Task: estimate the hybrid DFT (HSE06) result for InCdCu2Ag2Sc2 (space group P-4m2) (remark: without LO-TO splitting).
Answer: top optical phonon 216 cm-1

Task: estimate the DFT (r2SCAN) result for RuFeHfSr3O9 (space group P3m1).
Answer: energy of formation -2.7 eV/atom

Q: What does DFT (PBEsol) give for Co3Ag3Mo2 (space group Amm2) (uniaxially strained by +3% along [010], zero transverse strain)?
A: The mean distance to the nearest neighbour is 2.489 Å, the shortest distance from Mo to its first shell of neighbours is 2.304 Å and the longest distance from Mo to its first shell of neighbours is 2.861 Å.

Task: estimate the DFT (PBEsol) result for Al5Pt3 (space group C2/m).
Answer: energy of formation -0.7 eV/atom

Task: estimate the DFT (r2SCAN) result for GaFe7 (space group I4/mmm).
Answer: density of states within about 0.2 eV of the Fermi level 0.520 states/eV per atom, spin polarisation near the Fermi level -39.95 % and largest spin moment on one atom 2.650 μB

Q: What does SevenNet-0 (machine-learned potential) give for Cr4ScC4 (space group I4/m) (at 2 gigapascals)?
A: The volume is 10 Å³/atom.

Q: What does DFT (r2SCAN) give for Sc6O6SeS2 (space group P-31m)?
A: The bulk modulus is 145 GPa.

Q: What does DFT (PBEsol) give for Fe2Rh3Ge (space group P-3m1) (on the lattice of Fe2Co3Ge)?
A: The net moment is 1.2 μB/atom.

Task: estimate the mBJ result for SnTiZrPb3O9 (space group Cm) ((010)-plane biaxial strain: -1%).
Answer: hole mass (harmonic mean over directions) 0.804 m_e

Task: estimate the hybrid DFT (HSE06) result for CsBrF6 (space group R-3m) (+1.5% uniaxial deformation along [0001]).
Answer: calculated band gap 5.3 eV

Q: What does DFT (r2SCAN) give for Sc4H11F (space group Cm)?
A: The energy of formation is -0.9 eV/atom.

Task: estimate the DD-r2SCANH+SOC result for Pt2K2RbCsTe4 (space group C2) ((010)-plane biaxial strain: +0.5%).
Answer: calculated band gap 1.9 eV

Q: What does GFN1-xTB (tight binding) give for GeSiC (space group P-3m1) ((0001)-plane biaxial strain: -3.6%)?
A: The volume is 15 Å³/atom.

Task: estimate the hybrid DFT (HSE06) result for Ga2AlIn3P3Sb3 (space group P31m) (P31m configuration, 33% heteroatomic pairs).
Answer: volume 27 Å³/atom

Q: What does MACE-MPA-0 (machine-learned potential) give for Mn2GeSe4 (space group I-42m) (-1.6% uniaxial deformation along [001])?
A: The energy relative to the unstrained cell is 0.312 meV/atom and the uniaxial stress, positive in tension is -0.222 GPa.

Q: What does HSE06+D3(BJ) give for SnGe3P4 (space group R-3m)?
A: The calculated band gap is 0.2 eV.

Q: What does HISS+SOC give for SnSe (space group P21/m) (-1% uniaxial deformation along [100])?
A: The calculated smallest direct gap is 1.102 eV.
Experimentally, unstrained SnSe (orthorhombic layered, Pnma) has a smallest direct gap of 1.06 eV (single crystal, 300 K, spectroscopic ellipsometry).

Task: estimate the hybrid DFT (HSE06) result for SnPbMg2Se4 (space group P2/m) (same cell size and shape as Mg2PbSnS4).
Answer: mean distance to the nearest neighbour 2.718 Å and mean distance from the Se site to its 6 nearest neighbours 2.789 Å

Task: estimate the BEEF-vdW result for PbFe5 (space group P-3m1).
Answer: density of states within about 0.2 eV of the Fermi level 0.658 states/eV per atom, spin polarisation near the Fermi level -32.29 % and largest spin moment on one atom 2.620 μB

Q: What does DFT (PBEsol) give for Ru6Cu2IrCo6 (space group Cm) (-0.8% uniaxial strain along [001]) (remark: not the ground state)?
A: The volume is 12 Å³/atom.

Q: What does evGW0@r2SCAN give for BaBiSe2F (space group P4/nmm) (+1% uniaxial strain along [110])?
A: The calculated band gap is 0.8 eV.

Task: estimate the PET-OMAD-S (machine-learned potential) result for SbAl7P2As6 (space group Pm).
Answer: energy of formation -0.3 eV/atom

Task: estimate the HSE06+BSE result for NaLi2AcP2 (space group P-3m1).
Answer: median energy of the optical transitions 4.000 eV

Task: estimate the r2SCAN+D3(BJ) result for HfMgO3 (space group P4mm).
Answer: mean electron mass 0.42 m_e

Q: What does DFT (r2SCAN) give for AlCo5 (space group P-62m) (at 2 gigapascals)?
A: The density of states within about 0.2 eV of the Fermi level is 0.661 states/eV per atom, the spin polarisation near the Fermi level is -57.02 % and the largest spin moment on one atom is 1.778 μB.

Task: estimate the DFT (r2SCAN) result for IrKS2 (space group P63/mmc).
Answer: density 6.129 g/cm³, mean distance to the nearest neighbour 2.586 Å, lattice constant a 3.703 Å, lattice constant c 13.48 Å and mean distance from the K site to its 6 nearest neighbours 3.103 Å

Q: What does mBJ give for WMg3N4 (space group C2/m) ((001)-plane biaxial strain: -0.5%)?
A: The mean electron mass is 1.49 m_e.

Task: estimate the DFT (r2SCAN) result for Hg4MgS4Te (space group I-4m2).
Answer: energy of formation -0.5 eV/atom

Task: estimate the DFT (LDA) result for CsAgPdSe2 (space group Imm2).
Answer: volume 26 Å³/atom

Q: What does DFT (LDA) give for CoPt3 (space group Pmmn)?
A: The calculated band gap is 0.0 eV.

Q: What does DFT (PBEsol) give for EuRhGe3 (space group I4mm) (remark: doubtful: the average over energy may be far from the value at the Fermi level itself, and can even change the other way)?
A: The density of states within about 0.2 eV of the Fermi level is 1.085 states/eV per atom and the spin polarisation near the Fermi level is 71.15 %.

Q: What does hybrid DFT (HSE06) give for NbZrSe3Te (space group Pm) (+3% biaxial strain in (001), no Poisson relaxation)?
A: The density of states within about 0.4 eV of the Fermi level is 0.467 states/eV per atom.